First-principles data

We ran HSE06@PBE on Al4Te2SeS (P3m1) and found that its theoretical direct gap Eg,dir is 1.911 eV.

When rhombohedral ordered In₀.₄Ga₀.₆P (R3m, No. 160) is calculated with PBEsol, the theoretical direct gap Eg,dir is 0.782 eV. Experimentally, In0.4Ga0.6P (alloy, F-43m) has an optical gap of 1.85 eV (approximate, 3.5-4 nm film made by ion implantation on GaP(111), optical absorption).

When tetragonal ordered Ge₀.₂₅Si₀.₇₅ (P4̄m2, No. 115) is calculated with HSEsol, the theoretical direct gap Eg,dir is 1.143 eV.

We ran PBEsol on orthorhombic BiSeBr (Pnma, No. 62) and found that its theoretical direct gap Eg,dir is 1.531 eV. Measurements on BiSeBr (Pnma) find a smallest direct gap of 1.54 eV (film, room-temperature photoluminescence peak).

We ran PBE+D3(BJ) on hexagonal ordered W₀.₇₅Mo₀.₂₅S₂ (P6̄m2, No. 187) ((0001) in-plane biaxial strain of +1.5%) and found that its theoretical direct gap Eg,dir is 1.330 eV. In experiments on W0.75Mo0.25S2 (alloy, P63/mmc), the optical gap is 1.9 eV (1 layer, reflectance contrast at room temperature).

When phenacite-type Ge₃N₄ is calculated with HSE03, the theoretical direct gap Eg,dir is 3.251 eV.

When cubic K₂TlGaBr₆ (Fm3̄m, No. 225) is calculated with BLYP, the theoretical direct gap Eg,dir is 1.937 eV.

When B3 ZnO ((111) in-plane biaxial strain of -1%) is calculated with HSE06, the theoretical direct gap Eg,dir is 2.311 eV. In the lab, unstrained ZnO (zinc blende, F-43m) shows a band gap of 3.27 eV.